First-principles data

[GFN1-xTB (tight binding)] 2H-CSi, pressure: 6 GPa: calculated lowest direct bandgap = 4.255 eV; vs expt.: CSi (cubic, F-43m) at ambient pressure: smallest direct gap = 6.0 eV (300 K)
[DFT-PBEsol] Zn2STe (P-4m2), +3% biaxial strain in the (001) plane, other dimensions held: calculated lowest direct bandgap = 0.815 eV
[DFT (LDA)] zinc-blende AlAs (F-43m, #216), -0.75% (001) biaxial strain: calculated lowest direct bandgap = 2.134 eV; vs expt.: unstrained AlAs (F-43m): smallest direct gap = 3.02 eV (300 K)
[DFT-PBE] trigonal GaAl2N3 (gallium aluminum nitride) (P3m1, #156), -3% biaxial (0001) strain at constant perpendicular cell length: calculated lowest direct bandgap = 3.107 eV; vs expt.: GaAl2N3 (alloy, P63mc): band gap = 4.87 eV (film, optical transmittance and reflectance)
[DFT-PBEsol] alpha-AlF3 (R-3c, #167): calculated lowest direct bandgap = 7.686 eV; vs expt.: band gap = 11.0 eV (approximate value)
[GW (G0W0@PBEsol)] tetragonal CLi2N2 (I4/mmm, #139), ε_[001] = -1%, uniaxial: calculated lowest direct bandgap = 5.922 eV
[PBE0@PBE] double perovskite Ba2CdO6W: calculated lowest direct bandgap = 5.797 eV
[DFT-PBEsol] cubic ZrPtGe (zirconium platinum germanide) (F-43m, #216): calculated lowest direct bandgap = 1.872 eV
[r²SCANh] HfO2 (P3221): calculated lowest direct bandgap = 5.862 eV; vs expt.: HfO2 (phase not stated): smallest direct gap = 5.9 eV
[DFT-PBEsol] trigonal Li2ZrN2 (lithium zirconium nitride) (P-3m1, #164), -0.8% (0001) biaxial strain: calculated lowest direct bandgap = 2.291 eV
[DFT-HSE06] trigonal B2NP (P3m1, #156): calculated lowest direct bandgap = 1.921 eV
[DFT-PBE] rock-salt SSr (Fm-3m, #225), pressure: 4 GPa: calculated lowest direct bandgap = 2.837 eV; vs expt.: SSr (NaCl type, Fm-3m) at ambient pressure: smallest direct gap = 4.83 eV (single crystal, 2 K, direct gap at X point)
[GW (G0W0@PBE)] rock-salt CaS (Fm-3m): calculated lowest direct bandgap = 4.959 eV; vs expt.: smallest direct gap = 5.34 eV
[DFT-HSE06] NaCl-type MgSe, pressure: 3 GPa: calculated lowest direct bandgap = 3.940 eV; vs expt.: MgSe (zincblende, F-43m) at ambient pressure: band gap = 4.0 eV
[PBE0@PBE] wurtzite BP, +0.8% (11-20) biaxial strain: calculated lowest direct bandgap = 4.177 eV; vs expt.: BP (F-43m): smallest direct gap = 4.25 eV (film, photo- and electroreflectance)
[LAK] tetragonal perovskite O3PbTi: calculated lowest direct bandgap = 3.473 eV